A (0001) slab of α-quartz GeO2 (film 9.5 angstroms in thickness) was studied in PBEsol, where its ⟨dNN⟩ equals 1.742 Å, its film thickness (nucleus to nucleus) equals 7.088 Å and its shortest interatomic contact equals 1.734 Å.
In experiments on In0.5Ga0.5N (alloy, wurtzite, P63mc), the band gap is 1.75 eV (film, 295 K, optical absorption). Within HSE06@PBE, a (100) slab of ordered In0.5Ga0.5N (Pmn21) (film 5.1 angstroms in thickness) is found to have a computed band gap of 1.49 eV.
Within PBEsol, Al8C3Si2Ge (Cm) is found to have a density of electronic states g(E) within roughly 0.4 eV on either side of the Fermi level of 0.197 states/eV per atom.
Se substituting for S in MnS (R-3m) (1 in 14) was studied in PBEsol, where its substitution energy equals 0.48 eV.
Within PBEsol+D3(BJ), AlInO3 (R3c) is found to have a hole effective mass (harmonic mean over directions) of 2.906 mₑ, an isotropic shear modulus μ (Hill approximation) of 106.2 GPa, an aggregate Young's modulus Y (VRH) of 265.6 GPa, an ω_max(Γ) of the simulation cell of 705.3 1/cm, a ΔE_mix vs. R-3c In2O3 and R-3c Al2O3 of 14.59 meV per atom and a Poisson's ratio νH in the Hill approximation of 0.251.
Ti3MoSi2C6 (C2) was studied in r2SCAN, where its volume equals 12.1 Å3/atom.
A sheet of Ge2Sb4Se3Te5 (Cm) (1 layer) was studied in r2SCAN, where its hole effective mass (harmonic mean over directions) equals 0.351 mₑ.
Within PBE, the (100) surface of Sc3Pb (I4/mmm) (6.5 Å film) (remark: doubtful: it includes the strain energy of another functional's geometry) is found to have a specific surface energy of 1.07 J/m².
Within r2SCAN, Ru2CoCuAl2 (Cmmm) is found to have a computed band gap of 0.00 eV.
In on the Cu site (In_Cu) in CuTi2S4 (I41/amd) (1 in every 4 substituted) was studied in PET-OMAD-S (machine-learned potential), where its substitution energy equals 0.77 eV.
When bulk BiTaO4 (phase not stated) is measured, the band gap is 2.7 eV. Within HSE06@PBE, a (110) slab of BiTaO4 (I41/amd) (film 5.3 angstroms in thickness) is found to have a computed band gap of 4.62 eV.
Within SevenNet-0 (machine-learned potential), a (001) slab of MgSnO3 (C2/m) (film 12.0 angstroms in thickness) is found to have a specific surface energy of 0.82 J/m².
Within GFN1-xTB (tight binding), Ge2SnSi5 (R3m) is found to have a volume of 23.7 Å3/atom.
In experiments on Hg (solid), the work function is 4.49 eV (bulk, stated for liquid or solid). Within PBE, a (101) slab of β-Hg (I4/mmm) (film 12.5 angstroms in thickness) is found to have a work function Φ of 4.37 eV.
Within AM05, a (010) slab of NaAlO2 (Pna21) (film 10.6 angstroms in thickness) is found to have an electron affinity (EA) of 2.44 eV.
A (010) slab of ordered Sn0.5Ge0.5S (Cm) (film 5.8 angstroms in thickness) was studied in r2SCAN, where its VBM depth below vacuum equals 4.24 eV.
Experiment gives CdTe (zinc blende, F-43m) an electron affinity of 4.28 eV (300 K). Within PBEsol, a (10-10) slab of wurtzite CdTe (P63mc) (film 4.0 angstroms in thickness) is found to have an electron affinity (EA) of 3.53 eV.
Within PBEsol, a (010) slab of Zr2GaSb (Amm2) (film 3.9 angstroms in thickness) is found to have a work function Φ of 4.11 eV.
A sheet of Ge2PbC3 (P3m1) (2 layers) was studied in LDA (remark: doubtful), where its work function Φ equals 4.32 eV.
Within PET-OMAD-S (machine-learned potential), Au2In4AgSn3 (Amm2) is found to have a volume of 22.8 Å3/atom.
A neutral Ga vacancy (V_Ga) (site 3 of 4) in InGa4AlP6 (P1) (24-atom simulation cell) was studied in PBE (remark: doubtful), where its M_tot per cell equals 0.185 μ_B and its largest on-site spin moment equals 0.068 μ_B.
The (010) surface of LiAuAsCl (Pmmn) (7.1 Å film) was studied in PBE (remark: doubtful), where its density of electronic states g(E) within roughly 0.2 eV on either side of the Fermi level equals 0.287 states/eV per atom.
Within LDA, a sheet of VOCl (Pmmn) (2 layers) is found to have a work function Φ of 5.31 eV.
RbPb2AsBr2 (P-6m2) was studied in optB88-vdW (remark: doubtful: it includes the strain energy of another functional's geometry), where its formation energy per atom equals -1.08 eV per atom.